Computed values

Task: estimate the DFT-PBEsol result for AlB2-type YB2 in P6/mmm, hexagonal.
Answer: cell volume per atom 11.8 Å³ per atom
In experiments on YB2 (P6/mmm), the volume is 12.12 Å³/atom (diffraction).

Task: estimate the MS2 result for Cd2SSe in P3m1, trigonal.
Answer: hole effective mass (harmonic mean over directions) 0.374 mₑ

Q: What does DFT-PBEsol give for Mn3InC in Pm-3m, cubic?
A: The magnetic moment is 0.88 μ_B/atom.

Q: What does DFT (LDA) give for MoCoNi2 in F-43m, cubic?
A: The calculated band gap Eg is 0.00 eV.

Q: What does DFT-PBE give for HgY in Pm-3m, cubic (on the lattice of MgY)?
A: The incompressibility is 50 GPa.

Task: estimate the DFT-PBEsol result for Mg3AsH3 in Pm-3m, cubic.
Answer: formation energy -0.05 eV atom⁻¹

Task: estimate the DFT-PBEsol result for Hf3ZrCN3 in Pm, monoclinic (+2.4% uniaxial strain along [100], other dimensions held).
Answer: density of states within about 0.2 eV of the Fermi energy 0.269 states/eV per atom, E(ε) − E(0) 11.29 meV atom⁻¹ and uniaxial stress (tension positive) 13.00 GPa

Task: estimate the PET-OMat-S (machine-learned potential) result for TiO2 in P6222, hexagonal (remark: without LO-TO splitting).
Answer: highest phonon wavenumber at q = 0 (without LO–TO splitting) 964 cm⁻¹
Experimentally, TiO2 (rutile, P42/mnm) has a highest zone-centre phonon of 826 cm⁻¹ (B2g, highest Raman-active mode).